Within GGA-PBEsol, Ag incorporated on the Au sublattice in CuAuYMg (F4̄3m, No. 216) (1 in 8) is found to have a substitutional energy of 0.99 eV. Within HSE06+D3(BJ), a neutral native Br interstitial in HgCa₂Br₆ (C2/m, No. 12) (27-atom cell, from the pure elements) (remark: doubtful: it includes the strain energy of another functional's geometry) is found to have an E_form of 1.12 eV. The (10-10) surface of Nb6CN2 (P-31m) (4.6 Å film) was studied in PET-OMat-S (machine-learned potential), where its surface energy per unit area equals 2.35 J m⁻². A neutral Y vacancy (site 2 of 3) in Y₅TeSe₅ (P1̄, No. 2) (33-atom cell) was studied in r²SCAN+SOC, where its electronic density of states near the Fermi level (within about 0.4 eV) equals 0.300 states/eV per atom. Within r²SCAN+D3(BJ), Cl incorporated on the S sublattice (site 4 of 7) in TaHf₃S₇Se (P3m1, No. 156) (1 in 28) is found to have a lattice constant a of 3.597 Å, a c lattice constant of 23.70 Å, a doped-site bond distance d_avg, averaged over the 3 nearest neighbours of 2.749 Å and a change in cell volume per atom of 0.990 %. TiPd2Au4 (C2/m) was studied in HSE06, where its calculated energy gap equals 0.00 eV. Within GGA-PBEsol, Ru₂YCP (Cmcm, No. 63) is found to have a volume of 14.3 Å³/atom. Sc incorporated on the Zr sublattice in InRhZrMg (F4̄3m, No. 216) (1 in 16) was studied in r²SCAN, where its lattice constant a equals 6.601 Å, its doped-site bond distance d_avg, averaged over the 8 nearest neighbours equals 2.872 Å and its change in cell volume per atom equals 0.066 %. Within BEEF-vdW, InMgCa (P4/nmm, No. 129) is found to have a calculated energy gap of 0.00 eV. Within HSE06, a neutral Sn vacancy (6-fold site) in LaIr6Sn4 (P-6m2) (33-atom cell, from the pure elements) (remark: doubtful: it includes the strain energy of another functional's geometry) is found to have an E_form of 4.07 eV. a (112̄0)-oriented Cu₂Ag surface (P3̄m1, No. 164) (6.7 Å film) was studied in HSE06, where its calculated energy gap equals 0.00 eV. A neutral Y-on-In antisite defect (site 2 of 3) in GaIn₅Y₆ (C2/m, No. 12) (36-atom cell, from the pure elements) was studied in r²SCAN, where its E_form equals 0.97 eV. YNbSn (P4/nmm) was studied in rev-vdW-DF2, where its electronic density of states near the Fermi level (within about 0.2 eV) equals 1.060 states/eV per atom. Within r²SCAN, La2CoPtO6 (P21/c) is found to have an effective mass of electrons of 3.19 mₑ. Within HSE06, SnSr₂O₄ (Cmce, No. 64) is found to have a calculated widest DOS gap near the Fermi level EF of 4.671 eV and a calculated E_gap (HOMO-LUMO) of 4.671 eV. When it is measured, the optical gap is 4.6 eV (roughly, at an unstated temperature, by optical absorption). A neutral Al vacancy (site 5 of 5) in ordered AlAs₀.₄Sb₀.₆ (R3m, No. 160) (40-atom cell, from the pure elements) was studied in GGA-PBEsol (remark: doubtful), where its E_form equals 2.34 eV.